r2SCAN meta-GGA gives the (10-14) face of ScTiN$_{2}$ (R-3m, No. 166) an E$_{surf}$ of 1.41 J/m^2.

r²SCAN+U predicts that Cs$_{2}$VF$_{5}$ (Pnma, No. 62) has an atomic volume of 18.7 Å³/atom.

r2SCAN meta-GGA predicts that magnesium cobaltite (Fd-3m, No. 227) has an atomic volume of 9.4 Å³/atom.

r²SCAN+rVV10 gives CaFeB (P4/nmm, No. 129) a calculated energy gap of 0.00 eV.

r²SCAN+U predicts that Li$_{3}$Co$_{2}$FeO$_{6}$ (C2/m, No. 12) has an energy gain ΔE of the spin-spiral (SS) state vs. the lowest collinear state of 0.0 meV per magnetic atom, a spin-spiral turn angle between the closest neighbors that turn, measured from collinear alignment of 0.00 degrees and a magnitude of the spin-spiral wave vector q of 0 ° per nm.

HSE06 hybrid DFT gives In3AlP4 (I-42m) a calculated min. direct gap of 2.05 eV and a calculated energy gap including spin-orbit interaction of 2.01 eV. Experiment gives In3AlP4 (alloy, P63mc) a band gap of 2.05 eV (nanostructure, 300 K, cathodoluminescence).

HSE06 hybrid DFT predicts that ScVO3 (Ibca) has an atomic volume of 11.1 Å³/atom.

r2SCAN meta-GGA predicts that the (103) surface of Fe3Rh (P4/mmm) has an E$_{surf}$ of 2.59 J/m^2.

r2SCAN meta-GGA predicts that the (001) face of Mg$_{3}$MnTe$_{4}$ (P-4m2, No. 115) has an E$_{surf}$ of 0.52 J/m^2.

DD-RSH-CAM with spin-orbit coupling gives LaV3O9 (P21/m) a calculated difference between the lowest direct and fundamental band gaps (E$_{dir}$ − E$_{g}$) in DD-RSH-CAM of 0.00 eV.

the RPA on the volume (on r²SCAN's orbitals) gives YCuAl (P-62m, No. 189) a RPA atomic volume of 18.84 Å³/atom.

GW (G₀W₀@HSE06) gives Zn$_{2}$TeSe (P-4m2, No. 115) a calculated energy gap of 2.44 eV. Experiment gives ZnSe0.5Te0.5 (alloy, F-43m) a band gap of 2.3 eV.

r²SCAN+rVV10 gives the (100) face of CaAs$_{2}$P (P-1, No. 2) a valence band maximum below the vacuum level of 3.41 eV.

r²SCAN+rVV10 predicts that the (221) face of Mn$_{3}$Ni$_{5}$ (Cmmm, No. 65) has a workfunction of 4.80 eV.

r2SCAN meta-GGA predicts that SrPd$_{3}$Si (P4/nmm, No. 129) has a total magnetic moment per atom of 0.00 μ_B/atom.

r²SCAN+U gives RbMnF$_{4}$ (P2$_{1}$/c, No. 14) a G-modulus of 22 GPa and an elastic modulus of 56 GPa.

r2SCAN meta-GGA gives Pd$_{5}$TlSe (P4/mmm, No. 123) a total magnetic moment per atom of 0.00 μ_B/atom.

r2SCAN meta-GGA gives the (221) face of MnFeCo$_{2}$ (P4/mmm, No. 123) a workfunction of 4.15 eV.

r²SCAN+U+rVV10 predicts that Sr$_{8}$Y$_{4}$CuW$_{3}$O$_{24}$ (P-1, No. 2) has a K$_{0}$ of 134 GPa.

r2SCAN meta-GGA predicts that the (001) face of Hf$_{4}$CuSi$_{4}$ (C2/m, No. 12) has an E$_{surf}$ of 2.00 J/m^2.

r2SCAN meta-GGA gives Mn$_{5}$Ga$_{3}$Ge$_{2}$ (Cmcm, No. 63) (remark: the magnetic order is undecided) a total magnetic moment per atom of 0.00 μ_B/atom.

AFQMC on cohesion (against r²SCAN) predicts that Al4C2SeS (I-4) has a change in cohesive energy on going from DFT to auxiliary-field QMC of 0.03 eV/atom.

r2SCAN meta-GGA predicts that the (210) face of barium tritelluride (P-42$_{1}$m, No. 113) has an E$_{surf}$ of 0.34 J/m^2.

r2SCAN meta-GGA gives MnZnGe (P4/nmm, No. 129) a formation energy of -0.08 eV/atom.